Hf6Pt3Re2W (No. 65) | PET-OMat-S (machine-learned potential) | bulk elastic modulus: 183 GPa
Br4Cs2I2Sn (No. 139) | PET-OMat-S+D3(BJ) (machine-learned potential) | bulk elastic modulus: 12 GPa
ordered LiSi0.5Ge1.5As3 (No. 1) | r2SCAN meta-GGA | bulk elastic modulus: 51 GPa
AgGaMg2S3Se (No. 8) | SevenNet-l3i5 (machine-learned potential) | bulk elastic modulus: 53 GPa
Fe2Ni3Al3 (Amm2) | r2SCAN meta-GGA (remark: doubtful) | bulk elastic modulus: 170 GPa
NiPd4 (No. 139) | SevenNet-0 (machine-learned potential) | bulk elastic modulus: 169 GPa
tetragonal InTe (I4/mcm) | DFT (PBEsol) | bulk elastic modulus: 27 GPa; vs experimental value: bulk modulus 28.7 GPa (high-pressure diffraction)
Co3Mg4RhSi2 (No. 38) | MACE-MPA-0 (machine-learned potential) | bulk elastic modulus: 101 GPa
AsRu6Ti5 (No. 71) | MACE-MPA-0 (machine-learned potential) | bulk elastic modulus: 241 GPa
Ca2GaAl2 (C2/m) | DFT (PBEsol) | bulk elastic modulus: 48 GPa
BaO4Sn3 (No. 190) | MACE-MPA-0 (machine-learned potential) | bulk elastic modulus: 40 GPa
Bi3Se2Te2 (No. 12) | HSE06 hybrid DFT | bulk elastic modulus: 26 GPa
ordered Cd0.25Hg0.75Se0.5Te0.5 (No. 160) | Stillinger-Weber (force field) | bulk elastic modulus: 47 GPa
RhCo8 (I4/mmm) | MACE-MPA-0 (machine-learned potential) | bulk elastic modulus: 201 GPa
Al8AsN4P2Sb (No. 6) | MACE-MPA-0 (machine-learned potential) | bulk elastic modulus: 100 GPa
AlHf2N (No. 166) | SevenNet-0 (machine-learned potential) | bulk elastic modulus: 154 GPa
Ag4Hf3V3 (No. 38) | MACE-MPA-0 (machine-learned potential) | bulk elastic modulus: 96 GPa
ordered InP0.5Sb0.5 (No. 164) | DFT (PBEsol) | bulk elastic modulus: 66 GPa
O4SbSc (No. 65) | MACE-MPA-0 (machine-learned potential) | bulk elastic modulus: 161 GPa
CoFe5MnNi5 (No. 99) | DFT (PBEsol) | bulk elastic modulus: 220 GPa
Ag2PtY (No. 139) | PET-OMAD-S (machine-learned potential) | bulk elastic modulus: 113 GPa
Ni3V (No. 194) | r2SCAN meta-GGA | bulk elastic modulus: 240 GPa
AlCa2CuZn2 (No. 63) | DFT (PBEsol) | bulk elastic modulus: 61 GPa
CaN2Sn (No. 166) | SevenNet-0 (machine-learned potential) | bulk elastic modulus: 126 GPa
Co2NiRhRu (No. 8) | PET-OMat-S (machine-learned potential) | bulk elastic modulus: 167 GPa
LaPt2TiZn (No. 119) | MACE-MPA-0 (machine-learned potential) | bulk elastic modulus: 107 GPa
CdGaNO (No. 29) | SevenNet-l3i5 (machine-learned potential) | bulk elastic modulus: 132 GPa
Au4Zr (No. 139) | r2SCAN meta-GGA (remark: doubtful: a reported test of magnetic order or of stability may not show what is said of it) | bulk elastic modulus: 149 GPa
ordered Sc0.5Al0.25In0.25N (No. 6) | PET-OMAD-S (machine-learned potential) | bulk elastic modulus: 147 GPa
LaO8Ta2Y (No. 5) | MACE-MPA-0+D3(BJ) (machine-learned potential) | bulk elastic modulus: 148 GPa
Ba2CaCu2ZnO6 (P4/mmm) | SevenNet-l3i5 (machine-learned potential) | bulk elastic modulus: 75 GPa
CsKTeSe (P3m1) | SevenNet-0 (machine-learned potential) | bulk elastic modulus: 10 GPa